First-principles data

triclinic CuWO4 | r²SCAN (remark: not the ground state) | DOS within ~0.4 eV of EF 0.030 states/eV per atom | spin polarization ratio near the Fermi energy -59.00 % | maximum spin magnetic moment on a single atom 0.705 μB [experimental value: ordered moment = 0.67 μB (triclinic cuproscheelite, for Cu)]
FeCoP4 (space group P2/m, no. 10), Sb atom occupying a P lattice site (Sb_P) (next to 2 Co, 1 Fe and 1 P), substituted fraction x = 1/16 | PBEsol | DOS within ~0.4 eV of EF 0.270 states/eV per atom | spin polarization ratio near the Fermi energy 18.57 % | M_tot per cell 1.403 μB | maximum spin magnetic moment on a single atom 0.518 μB